DFT results

HSE06 gives AlBN₂ (space group R3m) (+0.8% uniaxial strain along [0001]) a computed band gap of 4.46 eV.
PET-OMat-S (machine-learned potential) predicts that MoPbF₆ (space group R3̄m) (on the lattice of BaMoF6) (remark: without LO-TO splitting) has a highest phonon wavenumber at q = 0 (without LO–TO splitting) of 537 cm⁻¹.
r²SCAN gives kotulskite (PdTe) (space group P6₃/mmc) (+2.4% biaxial strain in the (10-10) plane) a room-temperature resistivity of 30.7 μΩ-cm. In the lab, unstrained PdTe (NiAs-type hexagonal, P63/mmc) shows a resistivity of 61.7 μΩ cm (single crystal, 300 K, four-probe resistivity).
rev-vdW-DF2 gives 1T-SnS₂ a lowest ω_opt(Γ) (< 0 if imaginary) of 194.2 cm⁻¹, a lattice thermal conductivity (κxx + κyy + κzz)/3 at 300 K of 9.543 W/m·K, a lattice thermal conductivity perpendicular to the c axis at 300 K of 13.30 W/m·K and an orientation-averaged phonon thermal conductivity at 300 K for isotopically pure material of 9.734 W/m·K. When SnS2 (P-3m1) is measured, the thermal conductivity is 3.45 W/(m K) (nanostructure, 16 nm, in the basal plane, 295 K, microfabricated thermoelectric measurement platform).